Formula	Space group	System	Theory	Volume per atom [Å³ per atom]	measured
LiMgPdSn	F-43m	-	HSE06 hybrid DFT	16.8	volume 16.54 Å³/atom (diffraction)
Ti	P6/mmm	-1.2% uniaxial strain along [1-100]	PET-MAD-S 1.6 (machine-learned potential)	17.0	unstrained Ti (P63/mmc): volume 17.66 Å³/atom (diffraction)
rhombohedral Ga3Al2AsSb4	R3m	ε_[0001] = -1.6%, uniaxial	PET-MAD-S 1.6 (machine-learned potential)	27.7	-
triclinic Li2MgSiSe3S	P1	-	optB88-vdW	23.4	-